Calculated properties

* Ge₂Ni₄Zr (No. 136): DFT-r2SCAN V/N 13.2 Å3/atom
* CuORb (No. 139): r2SCAN+rVV10 enthalpy of formation -1.07 eV/atom
* In3Se4 (R-3m), (0001) surface: DFT-r2SCAN vacuum work function 5.13 eV
* GeInNaSe₄ (No. 82): r2SCAN+rVV10 magnetic moment per atom 0.00 Bohr magnetons per atom
* BaCdTl3 (I4mm): DFT-r2SCAN enthalpy of formation -0.33 eV/atom
* AgNa₂Sn₂ (No. 141): r2SCAN+rVV10 G-modulus 23 GPa, elastic modulus (E) 57 GPa
* GaLa₁₂O₄₈Y₁₁ (No. 8), (010) facet: DFT-r2SCAN (remark: perhaps lowered by a distortion) surface energy σ 1.07 J/m2
* FeO₆Sr₂Ta (No. 12): r2SCAN+rVV10, without spin-orbit coupling, averaged at 300 K, over all directions ⟨m_h*⟩ 2.29 m₀
* LiAg2PS4 (I-42m): DFT-r2SCAN compression modulus 47 GPa
* O₂Zr (No. 60): DFT-r2SCAN enthalpy of formation -3.70 eV/atom; vs experiment: O2Zr (phase not stated): formation enthalpy -258.2 kcal/mol (298 K)
* CuInS₄Sn (No. 91), elements: metals: DFT-r2SCAN lowest energy change on exchanging the positions of two dissimilar atoms 0.13 eV
* AgCuInGaTe4 (I-4): DFT-r2SCAN ε_elec from r2SCAN 11.02
* Fe₈Hf₃Mn (No. 160): DFT-r2SCAN compression modulus 154 GPa
* O₅PaSb (No. 15): an optimally tuned hybrid with spin-orbit coupling calculated energy gap 5.16 eV
* Nb₂O₆Sr (No. 60), (010) facet: DFT-r2SCAN ionization potential (IP) 7.38 eV
* AgErPb (No. 216): DFT-r2SCAN enthalpy of formation -0.47 eV/atom
* Ta11Al4 (P2/m), (20-1) surface: DFT-r2SCAN surface energy σ 2.63 J/m2
* Al₆GaIn₁₇O₃₆ (No. 1): DFT-r2SCAN enthalpy of formation -2.20 eV/atom
* Ba₃In₂O₉W (No. 164): DFT-HSE06 smallest HSE06 direct gap between the first and second conduction bands near the band edge (up to 5 eV) 0.14 eV
* O₈Sb₃Ta (No. 7): DFT-HSE06 calculated energy gap 3.51 eV
* LaZn3As3 (Pnma): DFT-HSE06 calculated energy gap 0.42 eV
* Sr8CaCu7F32 (Immm): r2SCAN+U (remark: the magnetic order is undecided) site magnetic moment (max.) 0.80 μ_B, spontaneous magnetization 0.02 T, ferromagnetic stabilization energy relative to the lowest competing magnetic order 0.0 meV per magnetic atom
* GeInLiO₄ (No. 62): DFT-r2SCAN V/N 11.7 Å3/atom
* Ni₁₂ScSn₃ (No. 123), (001) facet: DFT-r2SCAN surface energy σ 1.93 J/m2
* Ag₂GeHgTe₄ (No. 82): r2SCANh enthalpy of formation -0.17 eV/atom
* CuAl2-type RhZr₂: a learned potential, on slabs that it relaxed and DFT didn't weighted surface energy ⟨γ⟩ from the Wulff construction (slabs optimised with an ML potential, not with DFT) 2.07 J/m2, area fraction of the dominant facet family in the Wulff shape (MLIP-relaxed slabs, no DFT relaxation) 50.9 %, flatness of the Wulff polyhedron based on surface slabs relaxed only with a machine-learned force field 1, elongation of the Wulff construction from slabs optimized with a machine learning interatomic potential but not with DFT 1.06, Wulff particle sphericity Ψ (surface slabs relaxed by a machine-learning force field, not DFT) 0.98
* C₅Hf₄Nb (No. 166), isolated N solute atom: DFT-PBEsol C-site substitutional solution enthalpy of N -2.51 eV, E_sol(N_C) at the solubility limit -0.19 eV, ΔV per N-for-C substitution -1.4 Å^3
* Fe₂Si (No. 164), (112̄0) facet, slab: large: RPBE *COOH adsorption energy ΔE from RPBE -0.76 eV, *HCOO adsorption energy ΔE from RPBE -1.21 eV, E_ads(COOH) − E_ads(HCOO) (RPBE) 0.455 eV
* ZrTi2S (Cmcm), (112) surface: DFT-r2SCAN vacuum work function 3.73 eV
* Ba₃NiO₄ (No. 148): r2SCANh enthalpy of formation -2.42 eV/atom
* Sc3RuC4 (Immm): r2SCAN+rVV10 V/N 11.4 Å3/atom; vs experiment: volume 11.51 Å³/atom (293 K, diffraction)
* orthorhombic LaTiO3 (Pnma): DFT-r2SCAN compression modulus 170 GPa